First-principles data

Task: estimate the Tersoff (force field) result for SiGe (space group P6₃/mmc, hexagonal) (-2.4% uniaxial strain along [11-20]) (remark: without LO-TO splitting).
Answer: highest-frequency Γ mode without LO–TO splitting 505 1/cm
Experimentally, Si0.5Ge0.5 (diamond-type random alloy, Fd-3m) has a highest zone-centre phonon of 490 cm⁻¹ (film, 300 K, Raman scattering).

Task: estimate the PBE+D3(BJ) result for Al₂PSb (space group R3m, rhombohedral) (remark: without LO-TO splitting).
Answer: highest-frequency Γ mode without LO–TO splitting 420 1/cm

Q: What does SevenNet-0+D3(BJ) (machine-learned potential) give for alpha-CaF₂ (+2% biaxial strain in the (001) plane, other dimensions held) (remark: without LO-TO splitting)?
A: The highest-frequency Γ mode without LO–TO splitting is 300 1/cm.
When unstrained CaF2 (fluorite, Fm-3m) is measured, the highest zone-centre phonon is 320 cm⁻¹ (Raman spectroscopy).

Q: What does MACE-MPA-0 (machine-learned potential) give for AgCd2OH3 (space group P4/mmm) (remark: without LO-TO splitting)?
A: The highest-frequency Γ mode without LO–TO splitting is 753 1/cm.

Task: estimate the SevenNet-0+D3(BJ) (machine-learned potential) result for 1T-HfSe₂ (space group P3̄m1, trigonal) (+1.5% biaxial strain in the (0001) plane, other dimensions held) (remark: without LO-TO splitting).
Answer: highest-frequency Γ mode without LO–TO splitting 199 1/cm

Task: estimate the GGA-PBE result for Mg₃SnO₄ (space group Pm3̄m, cubic) (remark: without LO-TO splitting).
Answer: highest-frequency Γ mode without LO–TO splitting 366 1/cm

Q: What does GGA-PBEsol give for ThTi₂O₆ (space group C2/c, monoclinic) (-1% uniaxial strain along [010]) (remark: without LO-TO splitting)?
A: The highest-frequency Γ mode without LO–TO splitting is 722 1/cm.
In experiments on unstrained ThTi2O6 (brannerite (monoclinic), C2/m), the highest zone-centre phonon is 765 cm⁻¹ (ceramic, Raman spectroscopy).

Task: estimate the GGA-PBE result for Mg₂Pt₃Zn (space group R3̄m, rhombohedral) (remark: without LO-TO splitting).
Answer: highest-frequency Γ mode without LO–TO splitting 298 1/cm

Task: estimate the PBE+D3(BJ) result for TiSnS₄ (space group P3̄m1, trigonal) (remark: without LO-TO splitting).
Answer: highest-frequency Γ mode without LO–TO splitting 373 1/cm

Q: What does GGA-PBE give for ScGaN₂ (space group R3̄m, rhombohedral) (on the lattice of ScInN2) (remark: without LO-TO splitting)?
A: The highest-frequency Γ mode without LO–TO splitting is 510 1/cm.

Task: estimate the GGA-PBE result for a sheet of InTe (+2% biaxial strain in its plane) (remark: without LO-TO splitting).
Answer: highest-frequency Γ mode without LO–TO splitting 189 1/cm

Q: What does GGA-PBE give for Sn₃Ge₅ (space group P3m1, trigonal) (at 1 GPa) (remark: without LO-TO splitting)?
A: The highest-frequency Γ mode without LO–TO splitting is 265 1/cm.

Q: What does r²SCAN+D4 give for CuInSe₂ (space group P6₃/mmc, hexagonal) (remark: without LO-TO splitting)?
A: The highest-frequency Γ mode without LO–TO splitting is 328 1/cm.
When CuInSe2 (I-42d) is measured, the highest zone-centre phonon is 212 cm⁻¹ (unpolarised far-infrared reflectivity).

Task: estimate the GGA-PBEsol result for cassiterite (SnO₂) (remark: without LO-TO splitting).
Answer: highest-frequency Γ mode without LO–TO splitting 688 1/cm
In the lab, SnO2 (P42/mnm) shows a highest zone-centre phonon of 776 cm⁻¹ (rutile, B2g Raman).

Task: estimate the PET-OMat-S (machine-learned potential) result for B3 ZnO (-3% uniaxial strain along [111]) (remark: without LO-TO splitting).
Answer: highest-frequency Γ mode without LO–TO splitting 371 1/cm
In the lab, ZnO (P63mc) shows a highest zone-centre phonon of 552 cm⁻¹ (the silent B1 mode, at 10 K, by inelastic neutron scattering, on a single crystal).

Task: estimate the GGA-PBEsol result for ZrGeO₄ (space group I4̄m2, tetragonal) (remark: without LO-TO splitting).
Answer: highest-frequency Γ mode without LO–TO splitting 717 1/cm
Experiment gives ZrGeO4 (I41/a) a highest zone-centre phonon of 802 cm⁻¹ (powder, Raman spectroscopy).